Ca$_2$VN$_3$ (space group P-1) by r2SCAN+rVV10 → net magnetic moment μ 0.00 μB/atom
Hf$_2$Zr$_2$CN$_3$ (space group R-3m) by PBEsol → net magnetic moment μ 0.00 μB/atom
SrAg (space group Pnma) by r2SCAN+rVV10 → mean atomic volume 30.9 Å³ per atom; vs expt.: volume 31.64 Å³/atom (diffraction)
ZrPdSb (space group P6$_3$mc) by r2SCAN → calculated density 8.80 g/cm^3, energy relative to the most stable decomposition products 63 meV atom⁻¹, cohesive energy of the solid 4.87 eV atom⁻¹, Fermi-level density of states 0.35 per eV per atom
CdTiGeO$_5$ (space group Cc) by r2SCAN → mean atomic volume 12.0 Å³ per atom
ordered Cd$_{0.5}$Zn$_{0.5}$Te (space group R3m) by r2SCAN+rVV10 (remark: without LO-TO splitting) → ω$_{max}$(Γ) 177 cm⁻¹
NaPoI (space group P4/nmm) by PBE → mean atomic volume 42.9 Å³ per atom
Au$_5$Ga$_4$Sb$_3$ (space group R-3m) by r2SCAN+rVV10 → ΔE$_f$ -0.08 eV atom⁻¹
LiMgCuBe$_3$ (space group R3m) by phonons alone in r2SCAN, at 300 K → electron mean free path λ at 300 K (r2SCAN) 17.2 nm
Tl$_2$Sb$_2$S (space group P31m) by HSE06 → calculated minimum direct band gap 0.45 eV, calculated E$_{gap}$ with SO coupling 0.32 eV
CeNi2 (space group Fd-3m) by r2SCAN → ΔE$_f$ -0.31 eV atom⁻¹
MAX-phase Ti$_2$AlN by r2SCAN → ΔE$_f$ -1.29 eV atom⁻¹
La$_6$Ge$_2$I$_5$Br$_2$ (space group C2/m) by r2SCAN+rVV10 → current spin polarisation (positive for majority spin) 0.0 %, rms Fermi velocity 3.54 10⁵ m/s, smallest principal plasma frequency 0.33 eV, product of bulk resistivity and electron mean free path 68.5 10⁻¹⁶ Ω m², resistivity–mean free path product along the most favorable axis 33.2 10⁻¹⁶ Ω m², maximum plasma frequency 2.38 eV
CsZnNbTe$_4$ (space group I-4) by HSE06 → calculated minimum direct band gap 1.79 eV
BaTiB$_2$O$_6$ (space group Cm) by r2SCAN → mean atomic volume 13.0 Å³ per atom; vs expt.: BaTiB2O6 (R-3): volume 11.92 Å³/atom (diffraction)
RbSrSb (space group F-43m), temperature: 300 by Boltzmann equation in PET-MAD, on a structure that the potential relaxed and DFT didn't → coherence (tunnelling) conductivity normalised to total κ$_L$ at 300 K (BTE, MLIP force constants) 5 %, four-phonon scattering fraction for heat-carrying phonons at 300 K (BTE, MLIP) 16 %, phonon mean free path at 50% cumulative lattice thermal conductivity at 300 K (BTE, machine-learning potential) 22.0 nm
PbNbS$_2$ (space group P6$_3$/mmc) by r2SCAN → hyperbolic bandwidth 0.16 eV, CIELAB chroma 6, CIELAB L* 68, CIELAB a* -5, b* value -2, minimum plasma frequency over polarization directions 2.05 eV
Ba3SbF4 (space group P-3m1) by a learned potential, on a structure that the potential relaxed and DFT didn't → V$_{MLIP}$ (MLIP-relaxed geometry, not DFT-relaxed) 24.56 Å³ per atom, MLFF formation energy E$_{form}$ of the MLFF-optimised structure without DFT re-optimisation -3.268 eV atom⁻¹, ML-potential decomposition energy (negative if stable, structure relaxed by the potential and not by DFT) 178 meV atom⁻¹
AgBiHgI$_6$ (space group C2) by r2SCAN+rVV10 → mean atomic volume 37.2 Å³ per atom
Li$_2$SeO$_4$·H$_2$O (space group P2$_1$) by r2SCAN → total (electronic + ionic) dielectric constant 5.1
SiAsBr (space group P3m1) by r2SCAN+D4 → mean atomic volume 26.1 Å³ per atom
YPS (space group Pnma) by HSE06 → calculated minimum direct band gap 0.92 eV
Li$_3$MgCd$_2$Sb$_3$ (space group Imm2) by optB86b-vdW → mean atomic volume 24.6 Å³ per atom
ZrNiBi (space group F-43m) by PBEsol → smallest principal value of the phonon-limited resistivity tensor at 300 K 50.42 μΩ-cm, resistivity anisotropy ρ$_{max}$/ρ$_{min}$ 1.00, phonon-limited electrical resistivity at 77 K from the Ziman formula 9.86 μΩ-cm, relative temperature coefficient of the electron-phonon resistivity, d(ln ρ)/dT, at 300 K 0.35 % per K, Drude relaxation time at 300 K 5.6 fs, ħω_p (PBEsol) 4.18 eV
Pt5CdP (space group P4/mmm) by r2SCAN → ΔE$_f$ -0.41 eV atom⁻¹
Ti$_2$B$_2$N (space group R-3m) by r2SCAN → maximum phonon frequency ω$_{max}$ at the Gamma point (no NAC) 931 cm⁻¹, wavenumber of the softest optical phonon 153 cm⁻¹, RMS phonon frequency 512 cm⁻¹
Na$_2$Au$_2$Sn (space group R-3m) by r2SCAN → mean atomic volume 20.5 Å³ per atom
Cs2Ga2I3Br3 (space group R3m) by r2SCAN+rVV10 → calculated density 4.00 g/cm^3, energy relative to the most stable decomposition products 22 meV atom⁻¹, cohesive energy of the solid 2.88 eV atom⁻¹
LiInI (space group Cmcm) by r2SCAN+rVV10, for the best-conducting or the mean polarisation → lowest plasmon resonance energy (max-conductivity or avg. polarization) 3.67 eV
RbCd$_2$As$_2$H (space group I4mm), start: r²SCAN by GW (G0W0@r2SCAN) → calculated band gap 1.21 eV
Ir$_3$Be$_5$Si (space group I4mm) by r2SCAN → mean atomic volume 10.5 Å³ per atom
Cs3Cu3P2 (space group R-3m) by r2SCAN → clamped-ion permittivity ε$_∞$ computed with the r2SCAN functional 6.40